Calculated properties

Crystal  Symmetry  Case  Functional  Remark  Result  experiment
anatase-type ZrO2  I41/amd  -2.25% uniaxial strain along [001], other dimensions held  DFT (PBEsol)  -  calculated minimum vertical band gap 4.073 eV  unstrained ZrO2 (monoclinic, P21/c): smallest direct gap 5.3 eV (electron energy loss spectroscopy)
O8 Si3 Ti1  C2/m  -  DFT (PBE)  -  crystal density 4.147 g cm⁻³; nearest-neighbor distance averaged over all atoms 1.799 Å; a 8.632 Å; b lattice parameter 5.560 Å; lattice parameter c 4.341 Å; conventional unit cell angle β 90.84 deg  -
Ge1 O8 Si3  Immm  -  DFT (PBEsol)  -  a 5.472 Å; b lattice parameter 5.990 Å; lattice parameter c 6.038 Å; crystal density 4.780 g cm⁻³; nearest-neighbor distance averaged over all atoms 1.781 Å  -
willemite-II Si3N4  I-43d  -  DFT (PBE)  doubtful: it includes the strain energy of another functional's geometry  formation energy -1.0 eV per atom  Si3N4 (P63): formation enthalpy -828 kJ/mol (powder, 298.15 K, fluorine combustion calorimetry)
Hg1 S1 Se1 Zn1  R3m  -1% [0001] uniaxial strain  HSE06@PBE  -  calculated minimum vertical band gap 1.232 eV  -
PbSrTi2O6  Fm-3m  +2% uniaxial strain along [001], other dimensions held  DFT (PBEsol)  -  calculated electronic band gap 1.9 eV  Pb0.5Sr0.5TiO3 (alloy): optical gap 3.55 eV (film)
MgZnO2  R-3m  R-3m order with 38% unlike pairs  revTPSS  doubtful: it includes the strain energy of another functional's geometry  energy difference ΔE with respect to the R3̄m arrangement having 25% dissimilar-atom pairs -0.573 meV per atom  -
D022 Mn₃Ga  I4/mmm  uniaxial strain ∥ [100]: +3%, transverse dimensions constant  DFT (PBE)  -  density of electronic states g(E) within roughly 0.2 eV on either side of the Fermi level 0.718 states/eV per atom; average vF 3.079 10⁵ m/s; spin polarization near the Fermi level -52.29 %; largest on-site spin moment 3.307 Bohr magnetons  unstrained Mn3Ga (I4/mmm): ordered moment 2 μB (powder, for Mn, neutron diffraction)
Ba1 Cd1 Mg1 O6 Te1  F4̄3m  -  SevenNet-0 (machine-learned potential)  -  lowest Γ-point phonon frequency excluding acoustic modes (imaginary reported as negative) -210.1 cm⁻¹  -
Ta2O5  C2/m  +2% biaxial strain in the (100) plane, other dimensions held  optB86b-vdW  -  me* 0.73 m₀  -
Cu1 Ni1  Pmmn  -  DFT (PBEsol)  -  average volume per atom 11 Å3/atom  -
Al6 As1  R3̄m  -  BLYP  -  density of electronic states g(E) within roughly 0.4 eV on either side of the Fermi level 0.418 states/eV per atom  -